formula & symmetry & system & method & remark & computed energy gap [eV] & experiment \\
\hline
Y$_{0.238}$La$_{0.762}$OF & P4/nmm & random solid solution & hybrid DFT (HSE06) & - & 6.30 & - \\
LaBi$_{3}$Mn$_{4}$O$_{12}$ & Pm & - & DFT (r2SCAN) & - & 0.00 & - \\
Y$_{0.25}$Bi$_{0.75}$F$_{3}$ & Pnma & random solid solution & hybrid DFT (HSE06) & - & 6.72 & - \\
AmS2Br2 & C2/m & - & r2SCAN+rVV10 & - & 0.28 & - \\
Al0.867Ru0.133As & F-43m & random alloy & hybrid DFT (HSE06) & - & 0.50 & - \\
Sr$_{2}$MnNbO$_{6}$ & I4/m & - & DFT (r2SCAN) & - & 0.00 & - \\
Ga$_{1.5}$Rh$_{0.5}$O$_{3}$ & R-3c & random solid solution & hybrid DFT (HSE06) & - & 3.50 & - \\
ThH₂I₂ & R-3m, No. 166 & - & r2SCAN+rVV10 & - & 2.70 & - \\
Ba$_{5}$V$_{1.25}$Cr$_{3.75}$O$_{14}$ & C2/m & random solid solution & hybrid DFT (HSE06) & The cell didn't keep the structure that is given, since the atoms of one kind of site moved 0.09 Å together, so its values are those of a distorted form & 2.21 & - \\
LuV$_{0.75}$Mn$_{0.25}$O$_{3}$ & Pnma & random solid solution & hybrid DFT (HSE06) & - & 1.36 & - \\
AgGaTe0.2S1.8 & I-42d & random alloy & hybrid DFT (HSE06) & - & 1.93 & - \\
CrAs & P63/mmc & - & DFT (r2SCAN) & - & 0.00 & CrAs (MnP type, Pnma): band gap 0 eV (a metal, no gap) \\
AgIn$_{0.625}$Ga$_{0.375}$Se$_{2}$ & I-42d & random solid solution & hybrid DFT (HSE06) & - & 1.09 & - \\
In$_{0.754}$Al$_{0.246}$P & F-43m & random solid solution & hybrid DFT (HSE06) & - & 2.00 & - \\
3C-SiC & F-43m & - & DFT (r2SCAN) & - & 1.71 & band gap 2.39 eV (3C) \\
Sb$_{1.917}$Rh$_{0.083}$Se$_{3}$ & Pnma & random solid solution & hybrid DFT (HSE06) & - & 1.25 & - \\
SrZnSbBr & R-3m & - & r2SCAN+rVV10 & - & 0.30 & - \\
Sc2Te1.5S1.5 & Fddd & random alloy & hybrid DFT (HSE06) & - & 0.90 & - \\
Ni$_{1.833}$Zn$_{1.167}$V$_{2}$O$_{8}$ & Cmce & random solid solution & hybrid DFT (HSE06) & - & 4.08 & - \\
Ca$_{4}$NiO$_{6}$ & R-3c & - & r2SCAN+U & - & 1.87 & - \\
Ge$_{0.889}$Sn$_{0.111}$ & Fd-3m & random solid solution & hybrid DFT (HSE06) & - & 0.40 & - \\
NaAg$_{2}$ & Fd-3m & - & DFT (r2SCAN) & - & 0.00 & band gap 0 eV (a metal, no gap) \\
Lu$_{0.2}$Sc$_{1.8}$Si$_{2}$O$_{7}$ & C2/m & random solid solution & hybrid DFT (HSE06) & - & 6.41 & - \\
Zn$_{0.745}$Cd$_{0.255}$S & F-43m & random solid solution & hybrid DFT (HSE06) & - & 2.92 & - \\